First-principles data

| Formula | Space group | Case | Theory | Remark | Result | observed |
|---|---|---|---|---|---|---|
| ZrSiO₄ | P4̄2₁m | - | DFT (PBE) | - | calculated density 4.857 g/cm³; average nearest-neighbor distance 1.847 Å; a-axis lattice constant 4.549 Å; unit-cell edge length c 6.057 Å; average distance from the Zr site to its 6 nearest neighbors 2.094 Å | ZrSiO4 (phase not stated): density 4.65 g/cm³ |
| LiI | Fm3̄m | - | GW (G0W0 from PBE) | - | calculated minimum direct energy gap 6.266 eV | band gap 6.1 eV (rock salt, mostly low-temperature values) |
| MgZn₃O₄ | P3m1 | -0.8% [11̄00] uniaxial strain | rigid-ion Morse (force field) | - | mean atomic volume 11.7 A^3/atom | - |
| Cd₃BeS₂Se₂ | Cmm2 | - | MACE-MPA-0+D3(BJ) (machine-learned potential) | - | min. optical phonon freq. at Γ (imag. as negative) 40.86 cm^-1 | - |
| Sn₃As₄ | P4̄3m | - | DFT (PBE) | - | electron effective mass m* 0.09 m0 | - |
| CdZnS₂ | P3m1 | - | MACE-MPA-0 (machine-learned potential) | - | C44 18.02 GPa | - |
| B1 GaN | - | - | GW (G0W0 from PBE) | - | calculated E_gap 1.37 eV | GaN (P63mc): band gap 3.44 eV (direct) |
| BaLaBi₂Sb₂ | Cm | - | DFT (PBE) | - | average distance from the La site to its 10 nearest neighbors 3.528 Å | - |
| Sb₄S₃Se₃ | Pm | - | r2SCAN meta-GGA | - | calculated E_gap 1.10 eV | Sb4S3Se3 (alloy, Pnma): band gap 1.33 eV (nanostructure, optical absorption) |
| NiPt | P6̄m2 | +3.6% [0001] uniaxial strain | MEAM (force field) | - | strain energy 11.55 meV atom⁻¹; uniaxial stress (+ tensile, − compressive) 7.659 GPa | - |
| B33 CuZr | - | - | DFT (PBEsol) | - | DOS near EF (about ±0.2 eV) 0.926 states/eV per atom; average Fermi velocity 2.442 10⁵ m/s | - |
| D019 Ti₃Al | - | +2.4% [0001]/[11̄00] shear strain | MEAM (force field) | without LO-TO splitting | highest-frequency Γ mode without LO–TO splitting 365 cm^-1 | - |
| PbTiO₂Te | I4mm | under 20 GPa pressure | DFT (PBE) | - | DOS near EF (about ±0.2 eV) 0.282 states/eV per atom | - |
| Sn₄Ge₃Pb₃ | Imm2 | - | DFT (PBE) | - | mean atomic volume 34.7 A^3/atom | - |
| In₃GaTe₂Se₂ | C2 | -0.8% [001] uniaxial strain | HSE06 hybrid DFT | - | calculated E_gap 0.69 eV | - |
| NaLi5Bi2 | P3m1 | on the lattice of NaLi5Sb2 | DFT-LDA | - | calculated E_gap 0.44 eV | - |